First-principles data

r²SCAN predicts that MgInBr$_3$ (space group Pnma) has a calculated band gap of 2.31 eV.
HSE12 predicts that the (10-10) surface of Ca$_3$Bi$_2$Sb (space group P6$_3$/mcm) (thickness t = 14.3 Å) has a calculated band gap of 0.00 eV.
TASK gives a slab cut parallel to the (001) plane of In$_2$HfO$_5$ (ca. 11 Å thick, in the ordered crystal's own setting, outermost In sites occupied by Sc) a calculated band gap of 4.67 eV.
r²SCAN gives Ga$_4$Al$_2$N$_3$As$_3$ (space group R3) a calculated band gap of 0.00 eV.
HSEsol gives a sheet of Bi2Sb4SeTe8 (space group C2/m) (2 layers) a calculated band gap of 0.73 eV.
HLE16 gives Nb$_2$Co$_2$GaSb (space group I-42d) a calculated band gap of 0.26 eV.
r2SCAN+rVV10 predicts that the (010) surface of wolframite-type GaTaO4 (space group P2/c) (16.7 Å film) has a calculated band gap of 3.84 eV. Experimentally, bulk GaTaO4 (P2/c) has a band gap of 4.61 eV (powder, diffuse reflectance).
HSE06 gives Li$_2$MgCoN$_2$ (space group R3m) (remark: not the ground state) a calculated band gap of 1.40 eV.
r2SCAN+SOC predicts that PdAuSb2 (space group P-3m1) has a calculated band gap of 0.00 eV.
SCAN+rVV10 gives the (010) surface of Mg$_2$Ir$_3$Zn$_3$ (space group Amm2) (thickness t = 17.8 Å) a calculated band gap of 0.00 eV.
PBE0 gives K$_2$PtTe$_2$ (space group Immm) a calculated band gap of 2.16 eV.
HSE06 gives the (110) surface of cubic BaF$_2$ (space group Fm-3m) (thickness t = 8.7 Å) a calculated band gap of 7.32 eV. When bulk BaF2 (cubic fluorite, Fm-3m) is measured, the band gap is 11.0 eV.
SG4 predicts that the (010) surface of HfGeN$_2$O (space group Cc) (thickness t = 12.3 Å) has a calculated band gap of 1.96 eV.
vdW-DF gives the (101) surface of Y$_4$Sc$_3$ (space group I4/mmm) (thickness t = 6.8 Å) a calculated band gap of 0.00 eV.
r²SCAN predicts that ordered Ba$_5$As$_{1.5}$P$_{1.5}$ (space group Amm2) has a calculated band gap of 0.00 eV.
r2SCAN+D3(BJ)-ATM predicts that K$_2$CuNbSe$_4$ (space group Fddd) has a calculated band gap of 1.88 eV.
PBEsol predicts that the (110) surface of MgIrRhAl (space group F-43m) (thickness t = 4.3 Å) has a calculated band gap of 0.00 eV.
HSE06 gives BaCaCdAsBi (space group Cmc21) a calculated band gap of 0.81 eV.
HISS gives Pd$_2$Ni$_3$ (space group Pm) a calculated band gap of 0.00 eV.
HSE06 predicts that a sheet of TlHCl2 (space group P21/m) (3 layers) has a calculated band gap of 4.18 eV.
HSE06 predicts that the (100) surface of CdHg2STe2 (space group Imm2) (8.9 Å film) has a calculated band gap of 1.21 eV.
rVV10 predicts that a free-standing 2D crystal of Sb$_2$S$_3$ (space group P2$_1$/c) (4 monolayers) has a calculated band gap of 1.36 eV. Measurements on bulk Sb2S3 (orthorhombic stibnite, Pnma) find a band gap of 1.7 eV (single crystal, optical absorption).
HSE06 predicts that the (110) surface of Mg$_4$RhNi (space group P4/mmm) (thickness t = 8.8 Å) has a calculated band gap of 0.00 eV.
PBEsol gives Sc$_7$Sn$_2$Te$_2$ (space group Imm2) a calculated band gap of 0.00 eV.